DFT results

## trigonal Bi2TiSc3P2 in P3m1
GGA-PBEsol results
remark: without LO-TO splitting
ω_max(Γ): 378 cm-1

## WAl in Fd-3m
GGA-PBEsol results
remark: without LO-TO splitting
ω_max(Γ): 353 cm-1

## Co3Cu in I4/mmm
HSE03 results
remark: without LO-TO splitting
ω_max(Γ): 259 cm-1

## PtCoO2 in R-3m, -1.2% biaxial strain in the (0001) plane
HSE results
remark: without LO-TO splitting
ω_max(Γ): 781 cm-1
lab value: unstrained PtCoO2 (delafossite, R-3m): highest zone-centre phonon 728 cm⁻¹ (A1g, highest of Raman-active modes only, Raman scattering)

## Hg4ZnSe2Te3 in Imm2, +1.5% shear strain between [001] and [010]
r²SCAN results
remark: without LO-TO splitting
ω_max(Γ): 179 cm-1

## orthorhombic Au2CaGeS4 in I222
HSE results
remark: without LO-TO splitting
ω_max(Γ): 390 cm-1

## 1T-TaSe2, -1.6% axial strain in the [11-20] direction
r2SCAN+D3(BJ) results
remark: without LO-TO splitting
ω_max(Γ): 272 cm-1

## In4AlN5 in R3m
GGA-PBEsol results
remark: without LO-TO splitting
ω_max(Γ): 737 cm-1

## tetragonal NbGaO4 in I-4, +1% axial strain in the [110] direction
r²SCAN results
remark: without LO-TO splitting
ω_max(Γ): 1029 cm-1

## 3R-WS2 in R3m, +3% shear strain between [1-100] and [11-20]
r2SCAN+D3(BJ) results
remark: without LO-TO splitting
ω_max(Γ): 438 cm-1
lab value: WS2 (P63/mmc): highest zone-centre phonon 438 cm⁻¹ (at 300 K, by infrared reflectance, on a pressed pellet)

## orthorhombic Zr2SnBaO6 in Imm2
r²SCAN results
remark: without LO-TO splitting
ω_max(Γ): 789 cm-1

## tetragonal Pd4Ta in I4/m
HSE results
remark: without LO-TO splitting
ω_max(Γ): 205 cm-1

## rhombohedral SnCdLi2Br6 in R3, +0.75% (10-10) biaxial strain
HSE results
remark: without LO-TO splitting
ω_max(Γ): 216 cm-1

## orthorhombic MoCr2Nb2Ta in Cmmm, +1.2% (010) biaxial strain
HSE results
remark: without LO-TO splitting
ω_max(Γ): 261 cm-1

## CsNa2LaCl6 in R3, on the lattice of CsNa2YCl6
r²SCAN results
remark: without LO-TO splitting
ω_max(Γ): 253 cm-1

## half-Heusler IrZrSb
GGA-PBEsol results
remark: without LO-TO splitting
ω_max(Γ): 204 cm-1

## tetragonal AlLi2Ca3 in P4/mmm
PET-MAD-S 1.6 (machine-learned potential) results
remark: without LO-TO splitting
ω_max(Γ): 266 cm-1

## scheelite-type YAsO4 in I41/a
LDA results
remark: without LO-TO splitting
ω_max(Γ): 818 cm-1
lab value: YAsO4 (I41/amd): highest zone-centre phonon 888 cm⁻¹ (powder, Raman)

## monoclinic NbBiO4 in P2/c, cell parameters taken from InNbO4
r²SCAN results
remark: without LO-TO splitting
ω_max(Γ): 808 cm-1
lab value: unstrained NbBiO4 (Pnna): highest zone-centre phonon 894 cm⁻¹ (powder, Raman scattering at room temperature)

## cubic ZrMgF6 in Fm-3m
GGA-PBEsol results
remark: without LO-TO splitting
ω_max(Γ): 646 cm-1

## orthorhombic In2Sc4AsTe in Cmmm
GGA-PBEsol results
remark: without LO-TO splitting
ω_max(Γ): 239 cm-1

## tetragonal Ga3Co2Fe in P4/mmm
r²SCAN results
remark: doubtful: it relaxed to a cell whose proportions differ from the given one's by over 8%; without LO-TO splitting
ω_max(Γ): 259 cm-1

## orthorhombic NiCu3La6 in Amm2, +0.5% axial strain in the [010] direction
r²SCAN results
remark: without LO-TO splitting
ω_max(Γ): 119 cm-1

## orthorhombic BiCoSe in Pmn21, cell parameters taken from CoBiTe
PET-OMat-S (machine-learned potential) results
remark: without LO-TO splitting
ω_max(Γ): 186 cm-1

## orthorhombic Al2In2NSb3 in Amm2
LDA results
remark: without LO-TO splitting
ω_max(Γ): 882 cm-1

## tetragonal Zr3Mg in I4/mmm, ε_biax = +1.5% in the (001) plane, all other strains zero
r²SCAN results
remark: without LO-TO splitting
ω_max(Γ): 255 cm-1

## rhombohedral K3Rb3TeS2Se3 in R3, +0.75% axial strain in the [1-100] direction
HSE results
remark: without LO-TO splitting
ω_max(Γ): 373 cm-1

## trigonal Mo3HfS5Te3 in P3m1
rVV10 results
remark: without LO-TO splitting
ω_max(Γ): 406 cm-1

## cubic PbSe2 in Pa-3, +1.2% (111) biaxial strain
SevenNet-0 (machine-learned potential) results
remark: without LO-TO splitting
ω_max(Γ): 230 cm-1

## rhombohedral GeBi2Te4 in R-3m, -0.5% axial strain in the [0001] direction
r2SCAN+rVV10 results
remark: without LO-TO splitting
ω_max(Γ): 153 cm-1
lab value: unstrained GeBi2Te4 (R-3m): highest zone-centre phonon 159.8 cm⁻¹ (single crystal, 4 K, Raman scattering)

## orthorhombic Al9WNbZr in Fmm2
GGA-PBEsol results
remark: without LO-TO splitting
ω_max(Γ): 380 cm-1

## In4As3Sb in R3m
GFN1-xTB (tight binding) results
remark: without LO-TO splitting
ω_max(Γ): 228 cm-1